Calculations on HfPdSi (#62) with DFT (PBEsol) yield a lattice constant a of 6.540 Å, a lattice constant b of 3.864 Å, a lattice constant c of 7.532 Å, a density of 10.92 g/cm³, a mean distance to the nearest neighbour of 2.554 Å and a shortest distance between two atoms of 2.469 Å. In the lab, it shows a = 6.57, b = 3.874, c = 7.565 Å (diffraction, on the paper's own axes). Calculations on 2H-PbI2 (P-3m1) (under -0.75% of biaxial strain in the (0001) plane) with PBE+D3(BJ) yield a lattice constant a of 4.524 Å and a lattice constant c of 7.020 Å. When unstrained PbI2 (CdI2 type, P-3m1) is measured, a = 4.549 Å. With DFT (r2SCAN), we obtain for Mg substituting for Sc in NaScO2 (I41/amd) (1 in 8) a lattice constant a of 4.408 Å, a lattice constant c of 9.270 Å, a mean distance from the doped site to its 6 nearest neighbours of 2.196 Å and a change in volume per atom of -0.443 %. With DFT (r2SCAN), we obtain for GeTiO4 (P-421m) a lattice constant a of 4.496 Å and a lattice constant c of 5.884 Å. With DFT (PBEsol), we obtain for Ag2In3 (#164) a lattice constant a of 4.687 Å, a lattice constant c of 5.830 Å, a density of 8.386 g/cm³, a mean distance to the nearest neighbour of 2.841 Å and a shortest distance between two atoms of 2.836 Å. Calculations on Ga substituting for Sn in SnGe (F-43m) (1 in 16) with DFT (PBEsol) yield a lattice constant a of 6.086 Å, a mean distance from the doped site to its 4 nearest neighbours of 2.476 Å and a change in volume per atom of -1.494 %. Calculations on 2H-MoTe2 (P63/mmc) with rev-vdW-DF2 yield a lattice constant a of 3.534 Å and a lattice constant c of 14.05 Å. Measurements on it find a = 3.518, c = 13.974 Å (2H, literature diffraction data). Calculations on CuAl (#221) with DFT (PBE) yield a lattice constant a of 2.994 Å, a density of 5.600 g/cm³, a mean distance to the nearest neighbour of 2.593 Å and a mean distance from Cu to its 8 nearest neighbours of 2.593 Å. When CuAl (η, C2/m) is measured, the density is 5.31 g/cm³. With rev-vdW-DF2, we obtain for molybdenum-site niobium (Nb_Mo) in WMoSeTe3 (#156) (1 in every 4 substituted) a lattice constant a of 3.503 Å, a lattice constant c of 13.66 Å, a mean distance from the doped site to its 6 nearest neighbours of 2.684 Å and a change in volume per atom of 0.341 %. With DFT (PBEsol), we obtain for ordered Hf0.6Zr0.4N (#71) a lattice constant a of 3.190 Å, a lattice constant b of 4.514 Å and a lattice constant c of 15.99 Å. With DFT (PBE), we obtain for Ga substituting for Si in orthorhombic ZnSiN2 (Pna21) (1 in 8) a lattice constant a of 5.325 Å, a lattice constant b of 6.333 Å, a lattice constant c of 5.096 Å, a mean distance from the doped site to its 4 nearest neighbours of 1.928 Å and a change in volume per atom of 1.793 %. Calculations on Pr2O3 (#164) with DFT (PBEsol) yield a lattice constant a of 3.780 Å, a lattice constant c of 5.858 Å, a density of 7.554 g/cm³, a mean distance to the nearest neighbour of 2.342 Å and a shortest distance between two atoms of 2.277 Å. In the lab, Pr2O3 (P-3m1) shows a = 3.85, c = 6 Å (powder X-ray diffraction) and a density of 7.07 g/cm³ (hexagonal). With DFT (PBEsol), we obtain for an Er atom occupying an In lattice site in ordered In<sub>0.5</sub>Al<sub>1.5</sub>O<sub>3</sub> (R3, #146) (1 of 4 replaced) a lattice constant a of 4.980 Å, a lattice constant c of 13.29 Å, a mean distance from the doped site to its 6 nearest neighbours of 2.244 Å and a change in volume per atom of 0.370 %. With DFT (PBEsol), we obtain for LaYAl2O6 (#155) a lattice constant a of 5.315 Å and a lattice constant c of 12.87 Å. Calculations on silicon-site antimony (Sb_Si) (site 1 of 4) in TiPt2PdSi4 (#6) (6.25% Sb doping) with DFT (r2SCAN) yield a lattice constant a of 5.593 Å, a lattice constant b of 3.560 Å, a lattice constant c of 6.250 Å, a mean distance from the doped site to its 8 nearest neighbours of 2.734 Å and a change in volume per atom of 2.220 %. Calculations on aluminum-site gallium (Ga_Al) in AlBN2 (#160) (1 in every 7 substituted) with DFT (r2SCAN) yield a lattice constant a of 2.858 Å, a lattice constant c of 14.02 Å, a mean distance from the doped site to its 4 nearest neighbours of 1.873 Å and a change in volume per atom of 0.724 %. Calculations on NiAs-type PtSb with DFT (PBE) yield a lattice constant a of 4.226 Å and a lattice constant c of 5.537 Å. Experiment gives it a = 4.138, c = 5.471 Å (NiAs type). Calculations on gold-site zinc (Zn_Au) in CaAu2Cd (#225) (1 in every 16 substituted) with DFT (r2SCAN) yield a lattice constant a of 6.966 Å, a mean distance from the doped site to its 8 nearest neighbours of 3.036 Å and a change in volume per atom of -0.069 %. Calculations on nitrogen-site silicon (Si_N) in Al3NP2 (#21) (1 in every 4 substituted) with DFT (PBEsol) yield a lattice constant a of 5.184 Å, a lattice constant b of 15.71 Å, a lattice constant c of 5.152 Å, a mean distance from the doped site to its 4 nearest neighbours of 2.430 Å and a change in volume per atom of 6.327 %. With DFT (PBEsol), we obtain for BeZn3S3Se (#156) a lattice constant a of 3.739 Å, a lattice constant c of 12.37 Å, a density of 4.216 g/cm³, a mean distance to the nearest neighbour of 2.277 Å and a shortest distance between two atoms of 2.228 Å. Calculations on zirconium-site niobium (Nb_Zr) in ZrTiCoSi2 (#119) (1 in every 5 substituted) with DFT (PBEsol) yield a lattice constant a of 3.719 Å, a lattice constant c of 10.69 Å, a mean distance from the doped site to its 16 nearest neighbours of 3.055 Å and a change in volume per atom of -1.131 %. With r2SCAN+rVV10, we obtain for C (Fmmm) a lattice constant a of 2.456 Å, a lattice constant b of 4.252 Å and a lattice constant c of 6.712 Å. In experiments on C (Fmmm), a = 2.456, b = 4.254, c = 6.696 Å (diffraction, on the paper's own axes). With rev-vdW-DF2, we obtain for carbon-site nitrogen (N_C) (site 2 of 5) in Sn6C5Ge (#156) (20% N doping) a lattice constant a of 3.646 Å, a lattice constant c of 19.09 Å, a mean distance from the doped site to its 4 nearest neighbours of 2.219 Å and a change in volume per atom of 1.659 %. Calculations on Nb4Se7Te (P3m1) with PBE+D3(BJ) yield a lattice constant a of 3.447 Å and a lattice constant c of 24.81 Å. With DFT (PBEsol), we obtain for silicon-site bismuth (Bi_Si) in epsilon-FeSi-type NiSi (6.25% Bi doping) a lattice constant a of 4.585 Å, a mean distance from the doped site to its 7 nearest neighbours of 2.787 Å and a change in volume per atom of 6.485 %. Calculations on S substituting for N in Al2NP (P3m1) (1 in 9) with DFT (PBE) yield a lattice constant a of 3.558 Å, a lattice constant c of 5.808 Å, a mean distance from the doped site to its 4 nearest neighbours of 2.462 Å and a change in volume per atom of 4.436 %. Calculations on silicon-site antimony (Sb_Si) in TiSnSi2O8 (#71) (1 in every 6 substituted) with DFT (PBE) yield a lattice constant a of 5.892 Å, a lattice constant b of 6.396 Å, a lattice constant c of 6.496 Å, a mean distance from the doped site to its 6 nearest neighbours of 2.028 Å and a change in volume per atom of 3.880 %. Calculations on LaVN2F2 (#74) with DFT (PBEsol) yield a lattice constant a of 7.327 Å, a lattice constant b of 7.785 Å, a lattice constant c of 6.689 Å, a density of 4.454 g/cm³, a mean distance to the nearest neighbour of 1.879 Å and a shortest distance between two atoms of 1.664 Å. Calculations on tellurium-site arsenic (As_Te) (site 3 of 3) in SnPtS2Te2 (#8) (1 in every 8 substituted) with DFT (PBEsol) yield a lattice constant a of 13.29 Å, a lattice constant b of 7.273 Å, a lattice constant c of 7.767 Å, a mean distance from the doped site to its 3 nearest neighbours of 2.643 Å and a change in volume per atom of -1.990 %. With DFT (r2SCAN), we obtain for As substituting for S (site 1 of 3) in Ag2ZnSnS4 (Pmn21) (1 in 16) a lattice constant a of 7.794 Å, a lattice constant b of 7.189 Å, a lattice constant c of 6.615 Å, a mean distance from the doped site to its 4 nearest neighbours of 2.538 Å and a change in volume per atom of 0.849 %. Calculations on indium-site tin (Sn_In) in ScCu2InO4 (#164) (-1% (0001) epitaxial strain, dopant fraction 1/4) with DFT (PBEsol) yield a lattice constant a of 3.220 Å, a lattice constant c of 11.54 Å, a mean distance from the doped site to its 6 nearest neighbours of 2.115 Å and a change in volume per atom of 0.532 %. Calculations on silicon-site boron (B_Si) (site 2 of 4) in ordered Si0.5Ge0.5 (#156) (1 in every 16 substituted) with DFT (PBE) yield a lattice constant a of 3.913 Å, a lattice constant c of 12.86 Å, a mean distance from the doped site to its 4 nearest neighbours of 2.148 Å and a change in volume per atom of -2.595 %.